First-principles data

formula	symmetry	system	experimental value	theory	remark	result
NbWSi4	Amm2	-	-	PBEsol	-	near-Fermi-level density of states (DOS, window half-width ≈ 0.2 eV) 0.579 states/eV per atom
silicon(IV) bromide	P21/c	external pressure of 0.5 GPa	-	r2SCAN+D3(BJ)	-	conduction-band effective mass 0.71 m_0
tetragonal lead(II) titanate	P4mm	+3.6% strain along [001], no Poisson relaxation	-	PBEsol	doubtful: it relaxed to a cell whose proportions differ from the given one's by over 8%	ΔE vs. the undeformed cell 1.900 meV/atom; uniaxial stress (tension positive) 1.345 GPa
HfPbCSn	P3m1	constrained to the GePbCSn lattice	-	PBEsol	-	mean nearest-neighbour (NN) spacing 2.423 angstrom; mean Hf-site bond distance (CN = 4) 3.032 angstrom
ordered CdS0.8Se0.2	R3m	-	-	PBE+D3	-	orientationally averaged effective hole mass (harmonic average) 0.320 m_0
HfSSe	R3m	+2.4% strain along [1-100], no Poisson relaxation	-	LDA	doubtful: the gap is so narrow that the bands may be crossed or inverted	calculated lowest direct bandgap 0.811 eV
Zr2AlN MAX phase	-	-	-	PBEsol	-	volume 16 Å^3/atom
MoReS2Te2	Pm	-	-	LDA	doubtful: it includes the strain energy of another functional's geometry	E_form -0.5 eV/atom
Sr2PdO3	Immm	+1.5% (100) biaxial strain	unstrained Sr2PdO3 (Immm): volume 15.05 Å³/atom (diffraction)	MACE-MPA-0 (machine-learned potential)	-	volume 16 Å^3/atom
beta-trisilicon tetranitride	-	under uniaxial strain of -1% in the [0001] direction	Si3N4 (amorphous): electron mass 0.5 m_e (film, approximate value)	LDA	doubtful	conduction-band effective mass 0.50 m_0
Ag2H6SeSO10	P1	-	-	PBEsol	-	volume 12 Å^3/atom
ZrSnS4	Imma	-	-	PBEsol	-	E_form -1.1 eV/atom